trigonal BaHfPd2Sb2 (space group P-3m1) / MACE-MPA-0 (machine-learned potential) / atomic volume 25.1 Å³/atom
orthorhombic Ta2WVS8 (space group Imm2), 1 GPa / rev-vdW-DF2 / atomic volume 18.1 Å³/atom
monoclinic La3B2C2O2 (space group C2/m) / AM05 / atomic volume 14.5 Å³/atom
C7H5F2NO (space group P21), at 6 GPa / rVV10 / atomic volume 8.0 Å³/atom; vs measured: C7H5F2NO (P21) at ambient pressure: volume = 10.34 Å³/atom (123 K, diffraction)
tetragonal Hf3Mn2Ag (space group P4/mmm), 15 GPa / r2SCAN+rVV10 / atomic volume 15.4 Å³/atom
monoclinic ZrTa2SnSe8 (space group P2/m), under uniaxial strain of -2% in the [010] direction / r2SCAN+rVV10 / atomic volume 24.4 Å³/atom
Au2Sn (space group Fm-3m) / PBEsol / atomic volume 21.7 Å³/atom
trigonal La2PBr2 (space group P-3m1) / r2SCAN+D3(BJ) / atomic volume 31.4 Å³/atom
Zn3PbTe4 (space group Pm-3m) / PBEsol / atomic volume 25.5 Å³/atom
cubic UIr3 (space group Pm-3m) / HISS / atomic volume 15.8 Å³/atom; vs measured: volume = 16.28 Å³/atom (diffraction)
MoCl6 (space group P-31m), at 1 GPa / rev-vdW-DF2 / atomic volume 23.0 Å³/atom
trigonal ordered In0.625Ga0.375Se0.875S0.125 (space group P3m1), 0.5 GPa / r2SCAN+D3(BJ) / atomic volume 26.8 Å³/atom